formula  space group  system  expt.  theory  result
BaSr2CaTe4  P2/m  +1% biaxial strain in the (100) plane  -  r2SCAN  lattice constant a 8.181 Å; lattice constant b 4.803 Å; lattice constant c 8.325 Å; density 4.655 g/cm³; mean distance to the nearest neighbour 3.346 Å; shortest distance from Te to its first shell of neighbours 3.316 Å
magnesium sesquicarbide  C2/m  -  a = 4.831, b = 4.7 Å (synchrotron powder X-ray diffraction, on the paper's own axes), density = 2.58 g/cm³ (β, monoclinic)  r2SCAN  lattice constant a 4.774 Å; lattice constant b 4.678 Å; lattice constant c 5.011 Å; density 2.592 g/cm³; mean distance to the nearest neighbour 1.687 Å; β of the conventional cell 104.3 °